DFT results

Q: What does rigid-ion Morse (force field) give for C-type erbium disilicate?
A: The Voigt–Reuss–Hill shear modulus is 68.22 GPa, the Hill Young's modulus E_H is 177.4 GPa, the ν_H is 0.300, the isotropic aggregate V_P is 6.388 km/s, the transverse wave speed c_T in a polycrystalline solid is 3.412 km/s and the Debye temperature (elastic) is 483.2 K.
As measured, it has a Young's modulus of 182 GPa (beta (type C), ceramic, 300 K, nanoindentation).

Task: estimate the PET-OMat-S+D3(BJ) (machine-learned potential) result for tetragonal hafnium oxide.
Answer: Voigt–Reuss–Hill shear modulus 71.81 GPa, Hill Young's modulus E_H 190.9 GPa, second-order elastic constant C11 380.9 GPa, second-order elastic constant C12 228.7 GPa, second-order elastic constant C13 57.57 GPa and second-order elastic constant C33 297.5 GPa
As measured, HfO2 (P21/c) has a shear modulus of 109.2 GPa (powder, sonic resonance at room temperature) and a Young's modulus of 283.6 GPa (powder, sonic resonance at room temperature).

Task: estimate the PET-OMat-S (machine-learned potential) result for trigonal In₃Ga₃Al₂Sb₈ (P3m1, trigonal).
Answer: Voigt–Reuss–Hill shear modulus 21.89 GPa, Hill Young's modulus E_H 55.82 GPa, second-order elastic constant C11 71.88 GPa, second-order elastic constant C12 29.80 GPa, second-order elastic constant C13 20.59 GPa and second-order elastic constant C33 86.26 GPa

Task: estimate the LDA result for zinc-blende SiGe (F-43m).
Answer: Voigt–Reuss–Hill shear modulus 62.59 GPa, Hill Young's modulus E_H 151.1 GPa and structural energy difference relative to the Pmc21 form 7.46 meV/atom

Task: estimate the PET-MAD-S 1.6 (machine-learned potential) result for rhombohedral Hg₂PBr (R3m, rhombohedral).
Answer: Voigt–Reuss–Hill shear modulus 11.33 GPa, Hill Young's modulus E_H 30.47 GPa, second-order elastic constant C11 66.49 GPa, second-order elastic constant C12 36.34 GPa, second-order elastic constant C13 12.12 GPa and second-order elastic constant C33 50.27 GPa

Task: estimate the PET-OMAD-S (machine-learned potential) result for rhombohedral YSc₂In₂N₅ (R3m, rhombohedral).
Answer: Voigt–Reuss–Hill shear modulus 101.4 GPa, Hill Young's modulus E_H 255.5 GPa, second-order elastic constant C11 340.5 GPa, second-order elastic constant C12 110.8 GPa, second-order elastic constant C13 90.42 GPa and second-order elastic constant C33 335.4 GPa

Task: estimate the PET-OMat-S (machine-learned potential) result for tetragonal AuNiO₂ (P4̄m2, tetragonal).
Answer: Voigt–Reuss–Hill shear modulus 18.75 GPa, Hill Young's modulus E_H 52.93 GPa, second-order elastic constant C11 147.0 GPa, second-order elastic constant C12 37.26 GPa, second-order elastic constant C13 83.42 GPa and second-order elastic constant C33 268.1 GPa

Task: estimate the MACE-MPA-0 (machine-learned potential) result for monoclinic RuNi₃GeSi₃ (Pm, monoclinic).
Answer: Voigt–Reuss–Hill shear modulus 77.41 GPa and Hill Young's modulus E_H 200.6 GPa

Q: What does EAM (force field) give for FePd (P63/mmc)?
A: The Voigt–Reuss–Hill shear modulus is 46.58 GPa, the Hill Young's modulus E_H is 127.4 GPa, the second-order elastic constant C11 is 250.2 GPa, the second-order elastic constant C12 is 157.2 GPa, the second-order elastic constant C13 is 102.3 GPa and the second-order elastic constant C33 is 229.1 GPa.

Task: estimate the PET-OMat-S (machine-learned potential) result for hexagonal CaZrCo₁₀ (P6/mmm, hexagonal).
Answer: Voigt–Reuss–Hill shear modulus 32.32 GPa, Hill Young's modulus E_H 89.88 GPa, second-order elastic constant C11 163.9 GPa, second-order elastic constant C12 137.0 GPa, second-order elastic constant C13 93.94 GPa and second-order elastic constant C33 257.2 GPa

Task: estimate the LDA result for BP (P63/mmc) (remark: doubtful).
Answer: Voigt–Reuss–Hill shear modulus 47.78 GPa, Hill Young's modulus E_H 117.9 GPa, second-order elastic constant C11 410.4 GPa, second-order elastic constant C12 130.8 GPa, second-order elastic constant C13 -3.64 GPa and second-order elastic constant C33 29.26 GPa
In experiments on BP (F-43m), the shear modulus is 157 GPa (polycrystal, derived from nanoindentation modulus and X-ray bulk modulus) and the Young's modulus is 324 GPa.

Q: What does r2SCAN+D4 give for As2Se3 (C2/m)?
A: The Voigt–Reuss–Hill shear modulus is 19.68 GPa, the Hill Young's modulus E_H is 47.41 GPa and the ν_H is 0.205.
In experiments on As2Se3 (amorphous), the shear modulus is 7.1 GPa (ultrasonic sound velocity). In experiments on As2Se3 (amorphous, glass), the Young's modulus is 18.3 GPa and the Poisson's ratio is 0.288.